monoclinic NaMnF₄ [P2₁/c] / DFT-r2SCAN / volume: 12.0 Å³/atom; vs observed: volume = 12.78 Å³/atom (diffraction)
orthorhombic Ba₃Ir₇Zn₄In₄ [Cmmm] / DFT-r2SCAN / largest atomic moment: 0.35 μB / magnetisation: 0.02 T / size of the spin polarisation at Fermi level: 15 % / lead of parallel spins over the best other order: 2 meV per magnetic atom
orthorhombic AgInSeS [I2₁2₁2₁] / DFT-r2SCAN / density: 5.28 g/cm³ / energy above competing phases: 2 meV/atom / cohesive energy: 3.24 eV/atom
tetragonal CsRh₂P₂ [I4/mmm] / DFT-r2SCAN / net moment: 0.00 μB/atom